Simulation summary

Task: estimate the DFT (PBEsol) result for NaSr$_2$AcTe$_2$Se$_2$ in P2/m, monoclinic.
Answer: shear sound speed (polycrystalline) 2.054 km/s and θ$_D$ from the mean sound velocity 212.8 K

Q: What does DFT (PBEsol) give for Y3AgZn2 in P4/mmm?
A: The near-Fermi-level density of states (DOS, window half-width ≈ 0.2 eV) is 0.948 states/eV per atom, the shear modulus (VRH average) is 33.57 GPa, the isotropic Young's modulus in the Voigt–Reuss–Hill (VRH) scheme is 86.69 GPa, the elastic modulus C$_{11}$ is 99.82 GPa, the elastic modulus C$_{12}$ is 57.02 GPa and the elastic modulus C$_{13}$ is 52.14 GPa.

Task: estimate the r2SCAN meta-GGA result for Al5P4As in I-4m2 (at 3 GPa) (remark: without LO-TO splitting).
Answer: highest phonon wavenumber at q = 0 (without LO–TO splitting) 495 cm^-1

Q: What does MACE-MPA-0 (machine-learned potential) give for Cu$_2$HgSnS$_4$ in I$\bar{4}$2m, tetragonal?
A: The atomic volume is 22.0 Å³ per atom.

Q: What does r²SCAN+D3(BJ) give for Sr$_2$ZrPdO$_6$ in Fm$\bar{3}$m, cubic?
A: The average electronic part of the relative permittivity is 5.758, the n$_{avg}$ (long-wavelength limit, mean over directions) is 2.400 and the double refraction (n$_e$ − n$_o$) is 0.000.

Task: estimate the r2SCAN meta-GGA result for SrAl2O4 in P21/m.
Answer: maximum phonon frequency at Γ (simulation cell) 707.7 cm^-1

Q: What does r2SCAN meta-GGA give for PbCO2Cl in C2/m (-1% biaxial strain in the (010) plane)?
A: The E(ε) − E(0) is 0.941 meV atom⁻¹ and the mean in-plane stress (negative in compression) is -0.929 GPa.

Q: What does HSE06 hybrid DFT give for cubic magnesium peroxide ([001] axis strained uniaxially by +3%)?
A: The minimum optical phonon frequency ω$_{min}$ at the Γ point (imaginary modes negative) is 220.8 cm^-1.

Task: estimate the HSE06+BSE result for calcium ferrite-type strontium indate.
Answer: 589 nm refractive index with excitonic contributions included 2.136

Task: estimate the rVV10 result for TiSSe in Pmn21 (remark: without LO-TO splitting).
Answer: highest phonon wavenumber at q = 0 (without LO–TO splitting) 344 cm^-1

Task: estimate the r2SCAN meta-GGA result for Zr$_2$VB$_4$ in Immm, orthorhombic ((001)-plane biaxial strain: -2.4%) (remark: without LO-TO splitting).
Answer: highest phonon wavenumber at q = 0 (without LO–TO splitting) 898 cm^-1

Task: estimate the WC result for Hf$_3$CO$_2$ in I4/mmm, tetragonal.
Answer: near-Fermi-level density of states (DOS, window half-width ≈ 0.2 eV) 0.364 states/eV per atom

Task: estimate the HSE06 hybrid DFT result for strontium tetrasulfide in P2/m, monoclinic (remark: doubtful: it relaxed to a cell whose proportions differ from the given one's by over 8%).
Answer: compression modulus 17 GPa

Q: What does r²SCAN+rVV10 give for LiCdAs in R$\bar{3}$m, rhombohedral?
A: The minimum optical phonon frequency ω$_{min}$ at the Γ point (imaginary modes negative) is 35.70 cm^-1.

Task: estimate the HSE06 hybrid DFT result for Mg$_2$LaZnP$_3$ in P6$_3$/mmc, hexagonal.
Answer: calculated band gap 1.12 eV

Task: estimate the optB88-vdW result for ZrV$_3$C$_4$ in Pm$\bar{3}$m, cubic.
Answer: atomic volume 10.2 Å³ per atom

Q: What does DFT (PBEsol) give for Ba$_3$La$_3$AlGa$_2$Si$_3$ in C2, monoclinic?
A: The heat of formation is -0.48 eV/atom.

Q: What does DFT-LDA give for MgZr2Sn in P4/mmm?
A: The atomic volume is 20.3 Å³ per atom.

Task: estimate the DFT (PBEsol) result for Na2InSbBr6 in R3.
Answer: static k value 18.9

Task: estimate the PET-OMat-S (machine-learned potential) result for WTiC$_2$ in P$\bar{6}$, hexagonal.
Answer: atomic volume 11.3 Å³ per atom

Q: What does DFT (PBEsol) give for rutile molybdenum dioxide?
A: The atomic volume is 11.2 Å³ per atom.
When it is measured, the volume is 11.02 Å³/atom (diffraction).

Q: What does DFT-LDA give for Rb$_2$TlI$_3$ in Immm, orthorhombic ((001)-plane biaxial strain: +0.75%) (remark: without LO-TO splitting)?
A: The highest phonon wavenumber at q = 0 (without LO–TO splitting) is 96 cm^-1.

Task: estimate the PBEsol+SOC result for Sc3CoAl4 in Im-3m.
Answer: net magnetization 0.18 μB/atom

Task: estimate the r2SCAN meta-GGA result for NiSnSb in Pmn21.
Answer: calculated band gap 0.00 eV